First-principles data

CrSCl (space group Pmn2₁) / r²SCAN+rVV10 / theoretical smallest valence-to-conduction band separation at the same k-point 0.81 eV
K₃Si₃B₂O₁₀Br (space group C2) / HSE06 / theoretical smallest valence-to-conduction band separation at the same k-point 6.41 eV
Li2PbSnF6 (space group R3m) / HSE06 / theoretical smallest valence-to-conduction band separation at the same k-point 4.67 eV
RbK2InP2 (space group Ibam) / HSE06 / theoretical smallest valence-to-conduction band separation at the same k-point 1.42 eV
rock-salt BaS / HSE06 / theoretical smallest valence-to-conduction band separation at the same k-point 3.25 eV [measured: smallest direct gap = 3.94 eV (NaCl type, single crystal, 2 K, direct gap at X point)]
LiAl₂VN₄ (space group Pmn2₁) / HSE06 / theoretical smallest valence-to-conduction band separation at the same k-point 3.84 eV
NaTl4ScO4 (space group I-4) / HSE06 / theoretical smallest valence-to-conduction band separation at the same k-point 3.07 eV
SnI₂ (space group Pnma) / HSE06 / theoretical smallest valence-to-conduction band separation at the same k-point 2.65 eV [measured: SnI2 (layered 2H-PbI2 type (1T) monolayer, P-3m1): band gap = 2.94 eV (monolayer, film, scanning tunnelling spectroscopy)]
LiTlCl4 (space group I-4) / r²SCAN+rVV10 / theoretical smallest valence-to-conduction band separation at the same k-point 2.69 eV
BiBr₃ (space group C2/m) / HSE06+D3 / theoretical smallest valence-to-conduction band separation at the same k-point 3.43 eV / density 5.45 g/cm^3 / E_hull (compound itself excluded from the hull) -305 meV atom⁻¹ [measured: BiBr3 (P21/c): density = 5720 kg/m³ (298 K)]
Na₃VO₄ (space group P2₁) / HSE06 / theoretical smallest valence-to-conduction band separation at the same k-point 5.44 eV
NbOBr₂ (space group C2) / HSE06 / theoretical smallest valence-to-conduction band separation at the same k-point 1.89 eV
α-Si3N4 (space group P31c) / HSE06 / theoretical smallest valence-to-conduction band separation at the same k-point 6.20 eV [measured: optical gap = 5.6 eV (powder, diffuse reflectance edge)]
SbSeI (space group Pmn21) / HSE06 / theoretical smallest valence-to-conduction band separation at the same k-point 1.17 eV
corundum-type Mg₄Ta₂O₉ (space group P3̄c1) / HSE06 / theoretical smallest valence-to-conduction band separation at the same k-point 5.97 eV
hexagonal Rb3Bi (space group P63/mmc) / HSE06 / theoretical smallest valence-to-conduction band separation at the same k-point 0.39 eV
CsRbH2Br4 (space group C2/m) / HSE06 / theoretical smallest valence-to-conduction band separation at the same k-point 5.61 eV
BaTa₂Se₄ (space group Imm2) / r2SCAN / theoretical smallest valence-to-conduction band separation at the same k-point 0.33 eV
RbNaSiO₃ (space group P2₁) / HSE06 / theoretical smallest valence-to-conduction band separation at the same k-point 5.90 eV
LiZnSb (space group F-43m) / HSE06 / theoretical smallest valence-to-conduction band separation at the same k-point 1.69 eV / theoretical Eg (with SOC) 0.94 eV
HfSn₂SeS₅ (space group P3m1) / HSE06 / theoretical smallest valence-to-conduction band separation at the same k-point 2.12 eV
RbAu (space group P2₁2₁2₁) / HSE06 / theoretical smallest valence-to-conduction band separation at the same k-point 0.85 eV
KAcSiSe₄ (space group P2₁) / HSE06 / theoretical smallest valence-to-conduction band separation at the same k-point 3.15 eV
Rb2HfI6 (space group I4/m) / HSE06 / theoretical smallest valence-to-conduction band separation at the same k-point 3.20 eV